Simulation summary

crystal  symmetry  case  functional  result  experiment
orthorhombic C2 Nb2 S1 Ta2 Te1  Pmm2  -  GGA-PBE  cell volume per atom 15 Å³/atom  -
cubic Co3 Ni1 Si8  Pm-3m  +2.4% uniaxial strain along [001]  GFN1-xTB (tight binding)  cell volume per atom 14 Å³/atom  -
tetragonal Ca1 Mn1 Si1  P4/nmm  -  r²SCAN  electronic DOS in a window of about ±0.2 eV centered on the Fermi energy 0.669 states/eV per atom; DOS spin polarization near E_F -46.23 %; highest spin moment of any atom 2.490 Bohr magnetons  ordered moment 2.84 μB (powder, for Mn, neutron diffraction)
Ti5Al2C3 MAX phase  -  -1% uniaxial strain along [0001]  GGA-PBE  cell volume per atom 13 Å³/atom  -
orthorhombic Co3 Mn5 N2  Pmm2  +3.6% shear strain between [010] and [100]  PET-OMat-S (machine-learned potential)  E_strain 2.773 meV atom⁻¹; stress in shear 2.333 GPa  -
orthorhombic Co3 Er2 Si5  Ibam  -  GGA-PBE  ΔH_f -0.8 eV atom⁻¹  -
Si2GeSn  R3m  +2.4% uniaxial strain along [1-100], other dimensions held  GGA-PBEsol  E_strain 5.239 meV atom⁻¹; tension-positive uniaxial stress 2.929 GPa  -
tetragonal C1 Cr1 Hf1 N1  P4/mmm  -  WC  electronic DOS in a window of about ±0.2 eV centered on the Fermi energy 0.453 states/eV per atom; Fermi-surface average of v_F 3.965 10⁵ m/s; DOS spin polarization near E_F 45.97 %; highest spin moment of any atom 2.237 Bohr magnetons  -
trigonal As3 Ga1 In2  P3m1  -  MACE-MPA-0 (machine-learned potential)  ΔH_f -0.3 eV atom⁻¹  -
monoclinic Mo1 Ta1 W2  C2/c  -  EAM (force field)  bulk modulus B 266 GPa  -
trigonal N2 Ta1 Ti1  P3m1  +1.6% biaxial strain in the (0001) plane  r²SCAN  electronic DOS in a window of about ±0.2 eV centered on the Fermi energy 0.645 states/eV per atom; Fermi-surface average of v_F 2.966 10⁵ m/s; E_strain 5.269 meV atom⁻¹; average in-plane stress (tensile positive) 4.367 GPa  -
Rb2SiBrI5  I4mm  -  LDA  cell volume per atom 35 Å³/atom  -